Simulation summary

Q: What does SevenNet-0 (machine-learned potential) give for Pb3Ge3STe5 [Pmmm]?
A: The volume per atom is 30.6 Å3/atom.

Task: estimate the PBEsol result for SiGe15 [P3m1] (+1% biaxial strain in the (0001) plane) (remark: doubtful).
Answer: strain energy Es 2.269 meV per atom

Q: What does GW (G0W0@PBE) give for InGaPAs [Cm]?
A: The calculated direct band gap is 0.723 eV.

Q: What does PBEsol give for AuSbAsCl [R3m]?
A: The enthalpy of formation is -0.05 eV/atom.

Task: estimate the SCAN result for Cd3AlGaSnO8 [Cm] (+1% biaxial strain in the (010) plane).
Answer: average electron effective mass 0.20 m_e

Task: estimate the MACE-MPA-0 (machine-learned potential) result for MgZnTe2 [P-4m2].
Answer: enthalpy of formation -0.68 eV/atom

Q: What does LDA give for gamma-VH2 [Fm-3m]?
A: The volume per atom is 5.9 Å3/atom.
As measured, it has a volume of 6.49 Å³/atom (diffraction).

Task: estimate the MACE-MPA-0 (machine-learned potential) result for Ag2AuSn [P3m1] ((0001) plane strained biaxially by +0.5%).
Answer: volume per atom 20.4 Å3/atom

Task: estimate the LDA result for ReRu9 [P-6m2] ((0001) plane strained biaxially by +1%).
Answer: a-axis lattice constant 2.706 Å, c 21.01 Å, density 13.65 g/cm^3, average nearest-neighbor distance ⟨dNN⟩ 2.614 Å, shortest Re–X distance (X in the first shell) 2.638 Å and maximum distance from Re to its first-shell neighbors 2.706 Å

Task: estimate the HSEsol result for berthierite (FeSb2S4) (P = 8 GPa) (remark: doubtful: the k-points may have missed a band edge, or a crossing of bands).
Answer: calculated band gap 1.29 eV

Q: What does LDA give for β-InSe?
A: The Voigt–Reuss–Hill shear modulus is 14.58 GPa, the Young's modulus E in the Hill approximation is 37.46 GPa, the stiffness matrix element C11 is 70.82 GPa, the stiffness matrix element C12 is 23.65 GPa and the stiffness matrix element C13 is 13.10 GPa.

Q: What does PW91 give for Ni [Fm-3m] (remark: doubtful)?
A: The volume per atom is 10.8 Å3/atom.
In the lab, Ni (Fm-3m) shows a volume of 10.94 Å³/atom (diffraction).